DFT results

r2SCAN+D3(BJ) run on SbP₅ (space group No. 8), lattice parameters set to AsP₅ values finished: mean distance to the nearest neighbour = 2.267 Å, mean distance from the Sb site to its 3 nearest neighbours = 2.533 Å
GGA-PBEsol run on CaSc₂ZrO₆ (space group No. 146), P = 7.5 GPa finished: volume = 11.8 Å³/atom
HSE12 run on Sc₂InYN₄ (space group No. 166) finished: calculated smallest direct gap = 3.031 eV
r²SCAN run on InAl₆P₆As (space group No. 160) finished: mean electron mass = 0.33 m_e
HSE06 run on InSn (space group No. 123), -1% strain applied along the [100] axis finished: density of states within about 0.2 eV of the Fermi level = 0.437 states/eV per atom, mean Fermi velocity = 12.22 10⁵ m/s
GGA-PBEsol run on Ca₄NSbTe (space group No. 63) finished: lowest optical phonon at the zone centre (negative if imaginary) = 76.20 cm⁻¹
r2SCAN+D3(BJ)-ATM run on Y4Te3Se4 (space group C2/m) finished: mean electron mass = 0.55 m_e
GFN1-xTB (tight binding) run on SnGeSi6 (space group Pmm2), at 1 GPa (remark: without LO-TO splitting) finished: top optical phonon = 472 cm-1
GGA-PBEsol run on CuAl₂AsSe₂ (space group No. 119) (remark: doubtful) finished: mean electronic relative permittivity = 8.818, long-wavelength refractive index (mean over directions) = 2.970
SG4 run on KGeP (space group No. 160) finished: calculated band gap = 0.76 eV
PET-OMat-S (machine-learned potential) run on Ga₅AlN₂As₄ (space group No. 156) finished: energy of formation = -0.14 eV/atom
r2SCAN+rVV10 run on BaNiBr₆ (space group No. 166) finished: volume = 28.1 Å³/atom
HSE06 run on BaSrGe₂O₆ (space group No. 225) finished: energy of formation = -2.19 eV/atom
r2SCANh+SOC run on barium stannate (space group No. 12) finished: calculated smallest direct gap = 3.796 eV; vs experimental value: BaSnO3 (cubic perovskite, Pm-3m): smallest direct gap 3.57 eV (single crystal, 300 K, STEM-EELS)
r²SCAN run on In₂AlP₂As (space group No. 164), lattice parameters set to In₂AlP₂Sb values finished: density of states within about 0.2 eV of the Fermi level = 0.433 states/eV per atom
HSE06 run on BaSrF4 (space group P4/mmm), 1 + 1 superlattice finished: calculated band gap = 8.54 eV